At the r2SCAN level, Pt₆ZnAl (space group P4/mmm) shows an elastic constant (C11) of 323 GPa, an elastic constant (C12) of 201 GPa, an elastic constant (C13) of 201 GPa, an elastic constant (C33) of 323 GPa, an elastic constant (C44) of 113 GPa and an elastic constant (C66) of 112 GPa.
At the r²SCAN+rVV10 level, Sr₆GaN₂ (space group C2/m) shows a log moment slope with log volume of 0.19 and a hydrostatic bulk modulus of 30.7 GPa.
At the r²SCAN+rVV10 level, La₄Bi₂AsN₂ (space group C2/m) shows a plasma frequency of 2.08 eV, a rms Fermi velocity of 4.11 ×10⁵ m/s, a resistivity times mean free path of 54.9 ×10⁻¹⁶ Ω m², a lowest plasma frequency of 0.64 eV, a highest plasma frequency of 3.23 eV and a resistivity times mean free path along best axis of 28.5 ×10⁻¹⁶ Ω m².
According to r2SCAN, Ca3Ag4Ga4 (space group Immm) has an electrons per atom (filled shells, Ag 4d) of 9.8, a band centre from the Fermi level (filled shells, Ag 4d) of -5.18 eV, an electrons per atom (filled shells, Ga 4s) of 1.5, a band centre from the Fermi level (filled shells, Ga 4s) of -6.28 eV, an electrons per atom (filled shells, Ga 4p) of 2.8 and a band centre from the Fermi level (filled shells, Ga 4p) of -2.17 eV.
According to r2SCAN, BaCO₃ (space group C2/m) has an electron mass (along b) of 0.55 m_e, an electron mass (at 7° from the normal to the ab plane) of 0.79 m_e and an electron mass (at 7° from a) of 2.4 m_e.
According to r2SCAN, Sc₂NiCuGa₄ (space group Amm2) has an interband ε2 (0.5 eV) of 30, an interband ε2 (0.75 eV) of 25, an interband ε2 (1 eV) of 31, an interband ε2 (1.25 eV) of 33, an interband ε2 (1.5 eV) of 31 and an interband ε2 (2 eV) of 23.
According to r2SCAN, BaAg₂GeAs (space group I4mm) has a resistivity times mean free path along worst axis of 25.0 ×10⁻¹⁶ Ω m².
According to r2SCAN, Ta₃Ni₄ (space group I4/mmm) has a colour CIELAB (L*) of 79, a colour CIELAB (a*) of -2, a colour CIELAB (b*) of 0.00 and a colour CIELAB (C*) of 2.
At the r2SCAN level, CuGa₂O(SeO₃)₃ (space group Pmna) shows a volume of 13 Å³/atom. In experiments on it, the volume is 13.09 Å³/atom (173 K, diffraction).
At the r²SCAN+rVV10 level, SeS (space group P2₁2₁2₁) shows an energy of formation of 0.1 eV/atom.
According to r2SCAN, Sc₄Pd₂Ag (space group R3̄m) has a wavelength (dip in reflectance) of 460 nm and a reflectance (dip in reflectance) of 29 %.
At the r2SCAN level, SrCa₃Au (space group Cm) shows a plasma frequency of 2.34 eV, a rms Fermi velocity of 3.05 ×10⁵ m/s, a resistivity times mean free path of 30.1 ×10⁻¹⁶ Ω m², a lowest plasma frequency of 2.04 eV, a highest plasma frequency of 2.59 eV and a resistivity times mean free path along best axis of 25.7 ×10⁻¹⁶ Ω m².
According to r²SCAN+rVV10 shifted to the HSE06 gap, TlReO2F4 (space group P-421m) has a refractive index at 589 nm (across c) of 1.88 and a refractive index at 589 nm (along c) of 1.84.
According to r2SCAN, ScNi₂Ga₃ (space group P6/mmm) has a resistivity times mean free path along worst axis of 13.1 ×10⁻¹⁶ Ω m².
According to r²SCAN+U, La₂MgVO₆ (space group R3̄) has a hole mass (in the ab plane) of 20 m_e and a hole mass (along c) of 7.9 m_e.
According to r²SCAN+U shifted to the HSE06 gap, CuCdCr₄O₈ (space group I4̄m2) has a refractive index at 589 nm (across c) of 2.77 and a refractive index at 589 nm (along c) of 2.33.
According to r2SCAN, Sc₄PdCu₂Zn (space group R3̄m) has an energy of formation of -0.5 eV/atom.
At the r2SCAN level, Ca3Pd2Zn9 (space group Immm) shows a permittivity at 633 nm (ε1) of -16 and a permittivity at 633 nm (ε2) of 15.
At the r2SCAN level, BaCo₂P₂ (space group P3₂21) shows a nearest neighbours (Co–P) of 2.20 Å and a nearest neighbours (Ba–P) of 3.03 Å.
According to r2SCAN, Ca2Bi2O5 (space group P21/c) has an electrons per atom (filled shells, Bi 6s) of 1.6, a band centre from the valence band top (filled shells, Bi 6s) of -8.58 eV, an electrons per atom (filled shells, Bi 6p) of 1.6, a band centre from the valence band top (filled shells, Bi 6p) of -3.71 eV, an electrons per atom (filled shells, O 2p) of 5.1 and a band centre from the valence band top (filled shells, O 2p) of -2.40 eV.
According to r2SCAN, Zr₂Au₃Zn₃ (space group R3m) has an electrons per atom (filled shells, Zr 4d) of 3.6, a band centre from the Fermi level (filled shells, Zr 4d) of -2.70 eV, an electrons per atom (filled shells, Au 5d) of 9.6, a band centre from the Fermi level (filled shells, Au 5d) of -5.33 eV, an electrons per atom (filled shells, Zn 3d) of 10 and a band centre from the Fermi level (filled shells, Zn 3d) of -7.66 eV.
According to HSE06, Ba2(TeO2)(TeO3) (space group Pm) has a calculated band gap of 1.5 eV.
According to r²SCAN+rVV10, KPb₂YI₈ (space group P2/m) has a nearest neighbours (Y–I) of 3.02 Å, a nearest neighbours (Pb–I) of 3.14 Å and a nearest neighbours (K–I) of 3.38 Å.
At the r2SCAN level, Na₄Rh₃IrS₈ (space group R3̄m) shows an electron mass (in the ab plane) of 0.40 m_e and an electron mass (along c) of 0.73 m_e.